Q: What does DFT (LDA) give for a neutral In monovacancy (site 1 of 2) in In₂GaAlSb₄ (R3m) (relative to the pure elements, supercell of 32 atoms) (remark: doubtful: it includes the strain energy of another functional's geometry)?
A: The formation energy E_f is 2.77 eV.

Q: What does RPBE give for the (100) surface of YSc2InN4 (I4/mmm) (9.3 Å film)?
A: The ionization potential is 3.27 eV.

Q: What does MACE-MPA-0 (machine-learned potential) give for rock-salt SnSe (Fm-3m)?
A: The max. Γ phonon freq. (computed cell) is 70.73 1/cm.

Q: What does PET-OMat-S (machine-learned potential) give for Fe₃Ru (Pm-3m)?
A: The heat of formation is 0.14 eV atom⁻¹.

Task: estimate the DFT (LDA) result for Zr₂HfTiO₈ (Immm).
Answer: mean atomic volume 11.8 Å3/atom

In the lab, ZnSnP2 (I-42d) shows an ionisation energy of 5.2 eV.
Q: What does DFT-PBEsol give for the (110) surface of chalcopyrite ZnSnP2 (I-42d) (4.0 Å film)?
A: The ionization potential is 5.40 eV.

Q: What does DFT-PBEsol give for a neutral Zn monovacancy (site 2 of 2) in CdHg₃Zn₂Te₆ (P3m1) (relative to the pure elements, supercell of 36 atoms)?
A: The formation energy E_f is 1.99 eV.

Q: What does DFT-PBEsol give for a P-on-Ge substitution (site 7 of 7) in SnGe₇ (Cm) (1 out of 28)?
A: The length of lattice vector a is 15.12 Å, the b-axis length is 4.092 Å, the lattice constant c is 7.099 Å, the mean distance between the dopant and its 4 nearest neighbours is 2.460 Å and the relative change in mean atomic volume is -0.337 %.

Task: estimate the DFT-PBEsol result for an Al-on-Zn substitution in ZnIn₂S₄ (I4₁/amd) (1 out of 4).
Answer: length of lattice vector a 7.542 Å, lattice constant c 10.46 Å, mean distance between the dopant and its 4 nearest neighbours 2.302 Å and relative change in mean atomic volume 0.348 %

Task: estimate the rev-vdW-DF2 result for W₃MoS₅Te₃ (Pm).
Answer: average distance between Te and its 3 nearest neighbours 2.731 Å

Q: What does DFT-PBEsol give for K₂TaNbS₆ (Pm) (remark: doubtful: the gap is so narrow that the bands may be inverted)?
A: The effective mass of electrons is 0.40 m₀.

Q: What does PET-MAD-S 1.6 (machine-learned potential) give for a H-on-C substitution in CSi₇ (R3m) (1 out of 4)?
A: The substitution energy is -0.56 eV.

Task: estimate the rev-vdW-DF2 result for a neutral Te monovacancy (site 8 of 8) in Ge₂BiSb₃Te₈ (Pm) (calculated in a cell of 28 atoms).
Answer: mean outward NN displacement Δr around the defect -0.098 Å and largest host-atom relaxation distance 0.427 Å

Q: What does DFT-PBEsol give for B₂Nb₂S₇O (Cm) (remark: doubtful: the gap is so narrow that the bands may be inverted)?
A: The effective mass of electrons is 0.56 m₀.

Q: What does DFT-PBE give for a Zn-on-Al substitution in RhCuAl₄ (I422) (1 out of 16)?
A: The length of lattice vector a is 6.020 Å, the lattice constant c is 5.074 Å, the mean distance between the dopant and its 15 nearest neighbours is 2.975 Å and the relative change in mean atomic volume is 0.094 %.

Q: What does DFT-PBE give for the (001) surface of NaCl-type LuN (slab thickness = 14.1 Å)?
A: The work function Φ is 2.81 eV.